ZrSiC2 in P3m1, -0.8% biaxial strain in the (0001) plane by r2SCAN+D3(BJ)-ATM (remark: doubtful) -> average ε_∞ 12.96, n_∞ (orientational average) 3.600
Ag3AuCl4 in P-43m by GGA-PBE (remark: doubtful) -> average ε_∞ 4.586, n_∞ (orientational average) 2.141
zinc telluride in F-43m, +1% (001) biaxial strain by GGA-PBEsol (remark: doubtful) -> average ε_∞ 9.163 [observed: unstrained ZnTe (F-43m): electronic permittivity 7.4]
ordered Sc0.5In0.5N in P-3m1, uniaxial [0001] strain of +2.4%, laterally clamped by GGA-PBE (remark: doubtful) -> average ε_∞ 10.63, n_∞ (orientational average) 3.260
cubic strontium titanium oxide in Pm-3m, +1% (001) biaxial strain by GGA-PBE -> average ε_∞ 6.258 [observed: unstrained SrTiO3 (perovskite, Pm-3m): electronic permittivity 5.2]
barium diselenide in I4/mmm by GGA-PBEsol (remark: doubtful) -> average ε_∞ 6.370, n_∞ (orientational average) 2.524
boron monophosphide in F-43m, at the lattice parameters of BAs by GGA-PBE -> average ε_∞ 9.421, n_∞ (orientational average) 3.069, linear birefringence (e-ray index minus o-ray index) 0.000 [observed: unstrained BP (F-43m): refractive index 3; unstrained BP (zinc-blende, F-43m): electronic permittivity 8.2]
ordered Ga0.5Al0.5N in P3m1 by GGA-PBEsol -> average ε_∞ 5.233, n_∞ (orientational average) 2.288, linear birefringence (e-ray index minus o-ray index) 0.039 [observed: Ga0.5Al0.5N (alloy, P63mc): electronic permittivity 4.4 (film, in the basal plane, infrared ellipsometry)]
aluminium nitride in F-43m by r2SCAN meta-GGA -> average ε_∞ 4.254, n_∞ (orientational average) 2.063, linear birefringence (e-ray index minus o-ray index) 0.000 [observed: electronic permittivity 4.2 (zinc blende); AlN (P63mc): refractive index 2.15 (at 413.3 nm)]
alpha-cristobalite-like carbon dioxide in P41212 by DFT-LDA -> average ε_∞ 3.303, n_∞ (orientational average) 1.817, linear birefringence (e-ray index minus o-ray index) 0.006 [observed: CO2 (solid, Pa-3): refractive index 1.41 (at 589 nm)]
Al2PAs in P3m1, +3.6% biaxial strain in the (0001) plane by GGA-PBE (remark: doubtful) -> average ε_∞ 9.074
NbCoSn in F-43m, -1.5% biaxial strain in the (001) plane by GGA-PBEsol (remark: doubtful) -> average ε_∞ 23.82, n_∞ (orientational average) 4.881
ClF2Na3 in C2/c by GGA-PBEsol -> average ε_∞ 2.163, n_∞ (orientational average) 1.471
rock-salt CaTe in Fm-3m by PBE+D3 -> average ε_∞ 6.758, n_∞ (orientational average) 2.599, linear birefringence (e-ray index minus o-ray index) 0.000
Cl4PdPt in Pc by GGA-PBEsol (remark: doubtful) -> average ε_∞ 6.390, n_∞ (orientational average) 2.528
γ-silver monoiodide, -3% (001) biaxial strain by GGA-PBE (remark: doubtful) -> average ε_∞ 5.182, n_∞ (orientational average) 2.276 [observed: unstrained AgI (miersite, F-43m): refractive index 2.2 (at 589 nm); unstrained AgI (zincblende, F-43m): electronic permittivity 4.9]
rocksalt sodium bromide, pressure: 2 GPa by GGA-PBE -> average ε_∞ 2.926, n_∞ (orientational average) 1.711, linear birefringence (e-ray index minus o-ray index) 0.000 [observed: NaBr (Fm-3m) at ambient pressure: refractive index 1.642 (at 589 nm); NaBr (rocksalt, Fm-3m) at ambient pressure: electronic permittivity 2.6 (long-wavelength electronic)]
ordered BeSe0.75S0.25 in P-43m, -3% (111) biaxial strain by PBE+D3(BJ) -> average ε_∞ 5.918
lithium metaniobate in R3m by GGA-PBEsol -> average ε_∞ 4.812 [observed: LiNbO3 (R3c): electronic permittivity 4.5 (single crystal, at 1060 nm, square of refractive index at 1.06 um)]
Al2As3Ga in P3m1, +1.6% strain applied along the [1-100] axis by GGA-PBEsol (remark: doubtful) -> average ε_∞ 11.15, n_∞ (orientational average) 3.339
O3-NaCoO2 in R-3m by GGA-PBEsol (remark: doubtful) -> average ε_∞ 8.171, n_∞ (orientational average) 2.858
zinc-blende GaP in F-43m by GGA-PBE -> average ε_∞ 10.62, n_∞ (orientational average) 3.260, linear birefringence (e-ray index minus o-ray index) 0.000 [observed: electronic permittivity 8.9 (far-infrared ellipsometry), refractive index 3.0137 (at 4000 nm, minimum deviation)]
beta-NaFeO2-type magnesium silicon nitride by GGA-PBE -> average ε_∞ 4.325, n_∞ (orientational average) 2.080
SSb2SeTe in R3m, -0.75% (0001) biaxial strain by PBE+D3(BJ) (remark: doubtful) -> average ε_∞ 31.71, n_∞ (orientational average) 5.631
wurtzite aluminum monophosphide in P63mc by GGA-PBE -> average ε_∞ 8.154 [observed: AlP (zincblende, F-43m): electronic permittivity 7.6 (300 K)]
AlAsInP in R3m by GGA-PBEsol (remark: doubtful) -> average ε_∞ 10.47, n_∞ (orientational average) 3.235
MoSe2Te2W in P-6m2, -0.75% (0001) biaxial strain by PBE+D3(BJ) (remark: doubtful) -> average ε_∞ 16.79, n_∞ (orientational average) 4.097
Ga2PAs in P3m1 by GGA-PBEsol (remark: doubtful) -> average ε_∞ 12.65, n_∞ (orientational average) 3.557
Cd2MgSeTe2 in Cm by GGA-PBEsol (remark: doubtful) -> average ε_∞ 7.304, n_∞ (orientational average) 2.703
TiSiO4 in Cmmm, on the lattice of SnSiO4 by GGA-PBEsol (remark: doubtful) -> average ε_∞ 6.016, n_∞ (orientational average) 2.453
ordered RbCl0.5Br0.5 in P4/mmm, +3% equibiaxial strain in (001), other strain components zero by GGA-PBEsol -> average ε_∞ 2.673, n_∞ (orientational average) 1.635, linear birefringence (e-ray index minus o-ray index) -0.009
ordered Hg0.25Zn0.75S in P3m1, -0.75% (0001) biaxial strain by GGA-PBE (remark: doubtful) -> average ε_∞ 6.938, n_∞ (orientational average) 2.634